Calculated properties

We ran LDA on BaSrHf2O6 in Amm2 (+2% biaxial strain in the (001) plane) and found that its a is 8.343 Å, its b is 5.900 Å, its lattice parameter c is 5.704 Å, its crystallographic density D_x is 8.019 g/cm³, its mean nearest-neighbour (NN) spacing is 2.218 Å and its shortest Sr nearest-neighbour distance is 2.850 Å. When TiSnPb₂O₆ in Fm-3m (at 3 GPa) is calculated with PBEsol, the a is 7.953 Å, the crystallographic density D_x is 8.940 g/cm³ and the mean nearest-neighbour (NN) spacing is 2.124 Å. We ran r2SCAN on NbTi3O8 in C2/m and found that its a is 9.328 Å, its b is 5.972 Å, its lattice parameter c is 4.664 Å, its crystallographic density D_x is 4.660 g/cm³, its mean nearest-neighbour (NN) spacing is 1.975 Å and its cell angle beta (conventional cell) is 90.42 deg. We ran PBEsol on Ga₈ZnNa in C2/m (remark: doubtful) and found that its a is 11.87 Å. When monoclinic InSe (+0.75% uniaxial strain along [010]) is calculated with PBE+D3(BJ), the a is 11.88 Å, the b is 4.171 Å, the lattice parameter c is 4.475 Å, the crystallographic density D_x is 6.202 g/cm³, the mean nearest-neighbour (NN) spacing is 2.687 Å and the shortest Se nearest-neighbour distance is 2.687 Å. When unstrained InSe (phase not stated) is measured, the density is 5560 kg/m³. We ran PBE on Ru₃Ta in Pm-3m and found that its a is 3.897 Å, its crystallographic density D_x is 13.59 g/cm³ and its mean nearest-neighbour (NN) spacing is 2.756 Å. When IrRhO₄ in Cmmm (-1% biaxial strain in the (100) plane) is calculated with PBE, the a is 6.420 Å, the b is 6.380 Å, the lattice parameter c is 3.120 Å, the crystallographic density D_x is 9.332 g/cm³, the mean nearest-neighbour (NN) spacing is 1.962 Å and the shortest Ir nearest-neighbour distance is 1.956 Å. We ran PBE on TiZr₂HfO₈ in Amm2 (at 16 GPa) and found that its a is 3.495 Å, its b is 6.980 Å, its lattice parameter c is 10.12 Å, its crystallographic density D_x is 7.223 g/cm³, its mean nearest-neighbour (NN) spacing is 2.005 Å and its shortest Zr nearest-neighbour distance is 2.018 Å. When ZnSnS₂ in P-6m2 is calculated with rev-vdW-DF2, the a is 3.835 Å, the lattice parameter c is 17.18 Å, the crystallographic density D_x is 3.769 g/cm³, the mean nearest-neighbour (NN) spacing is 2.439 Å, the shortest S nearest-neighbour distance is 2.240 Å and the longest S–neighbour distance in the first coordination sphere is 2.800 Å. We ran PBE on MgGeN₂ in R-3m (-1.6% uniaxial strain along [0001]) and found that its a is 2.997 Å, its lattice parameter c is 14.79 Å, its crystallographic density D_x is 5.411 g/cm³, its mean nearest-neighbour (NN) spacing is 2.091 Å, its shortest N nearest-neighbour distance is 2.056 Å and its longest N–neighbour distance in the first coordination sphere is 2.197 Å. In experiments on unstrained MgGeN2 (Pna21), the density is 4.41 g/cm³ (X-ray density, X-ray powder diffraction). We ran PBEsol on YLaO₃ in P3m1 (at 5 GPa) and found that its a is 3.753 Å, its lattice parameter c is 5.781 Å, its crystallographic density D_x is 6.494 g/cm³, its mean nearest-neighbour (NN) spacing is 2.288 Å, its shortest O nearest-neighbour distance is 2.184 Å and its longest O–neighbour distance in the first coordination sphere is 3.043 Å. When In₃CrY₈ in P6₃mc is calculated with PBE, the a is 10.60 Å and the lattice parameter c is 6.909 Å. When NiFe₃B₄ in Imm2 is calculated with PBEsol, the a is 2.912 Å, the b is 2.912 Å, the lattice parameter c is 14.66 Å, the crystallographic density D_x is 7.197 g/cm³ and the mean nearest-neighbour (NN) spacing is 1.947 Å. We ran r2SCAN on Sn₂CuAu in R3 (+1% biaxial strain in the (0001) plane) and found that its a is 7.475 Å, its lattice parameter c is 15.74 Å, its crystallographic density D_x is 9.772 g/cm³, its mean nearest-neighbour (NN) spacing is 2.650 Å, its shortest Cu nearest-neighbour distance is 2.487 Å and its longest Cu–neighbour distance in the first coordination sphere is 2.908 Å. We ran PBEsol on SnGeSi2O8 in Imm2 (-1.2% biaxial strain in the (100) plane) and found that its a is 6.210 Å, its b is 6.245 Å, its lattice parameter c is 5.692 Å, its crystallographic density D_x is 5.650 g/cm³, its mean nearest-neighbour (NN) spacing is 1.800 Å and its shortest Ge nearest-neighbour distance is 1.877 Å. When ZrCl₄ in P2/c (at 3 GPa) is calculated with r²SCAN+D3(BJ), the a is 6.014 Å, the b is 6.968 Å, the lattice parameter c is 6.033 Å, the crystallographic density D_x is 3.245 g/cm³, the mean nearest-neighbour (NN) spacing is 2.378 Å and the shortest Zr nearest-neighbour distance is 2.310 Å. When ZrCl4 (P2/c) is measured, a = 6.361, b = 7.407, c = 6.256 Å (X-ray diffraction, on the paper's own axes). When ZrCl4 (P2/c) at ambient pressure is measured, the density is 2.8 g/cm³ (298 K). We ran PBEsol on NiCo₅Fe₆ in Pmmm and found that its a is 2.794 Å, its b is 5.617 Å, its lattice parameter c is 8.385 Å, its crystallographic density D_x is 8.688 g/cm³, its mean nearest-neighbour (NN) spacing is 2.420 Å and its shortest Co nearest-neighbour distance is 2.416 Å. When ordered Ta₀.₂₅Nb₀.₇₅O₂ in C2/m is calculated with PBE, the a is 9.937 Å, the b is 5.830 Å, the lattice parameter c is 4.964 Å, the crystallographic density D_x is 6.787 g/cm³, the mean nearest-neighbour (NN) spacing is 2.028 Å and the cell angle beta (conventional cell) is 90.06 deg. We ran PBE+U on MnLu₂Sr₂O₆ in Cmce and found that its a is 5.263 Å, its b is 22.20 Å and its lattice parameter c is 5.925 Å. When HfTi2TaSi4 in Pmmm (at 12 GPa) is calculated with r2SCAN, the a is 3.575 Å, the b is 4.325 Å, the lattice parameter c is 7.461 Å, the crystallographic density D_x is 8.170 g/cm³, the mean nearest-neighbour (NN) spacing is 2.557 Å and the shortest Si nearest-neighbour distance is 2.524 Å. We ran PBE+D3(BJ) on AlB₂N₃ in P6₃/mmc (at 6 GPa) and found that its a is 2.744 Å, its lattice parameter c is 18.04 Å, its crystallographic density D_x is 2.558 g/cm³, its mean nearest-neighbour (NN) spacing is 1.584 Å, its shortest Al nearest-neighbour distance is 1.584 Å and its longest Al–neighbour distance in the first coordination sphere is 1.584 Å. When Bi₂ZnBa₂ in Ibam is calculated with PBE, the a is 7.388 Å, the b is 14.53 Å, the lattice parameter c is 7.196 Å, the crystallographic density D_x is 6.517 g/cm³ and the mean nearest-neighbour (NN) spacing is 3.103 Å. In experiments on Bi2ZnBa2 (Ibam), a = 7.28, b = 14.325, c = 7.089 Å (200 K, diffraction, on the paper's own axes). When Sc₂InN₃ in P-3m1 (-0.8% biaxial strain in the (0001) plane) is calculated with PBE, the a is 3.221 Å, the lattice parameter c is 7.879 Å, the crystallographic density D_x is 5.790 g/cm³, the mean nearest-neighbour (NN) spacing is 2.258 Å, the shortest Sc nearest-neighbour distance is 2.239 Å and the longest Sc–neighbour distance in the first coordination sphere is 2.270 Å. When SnMg₁₄Sb in Amm2 is calculated with PBEsol, the a is 10.08 Å, the b is 6.797 Å, the lattice parameter c is 10.63 Å, the crystallographic density D_x is 2.649 g/cm³, the mean nearest-neighbour (NN) spacing is 3.113 Å and the shortest Sn nearest-neighbour distance is 3.127 Å.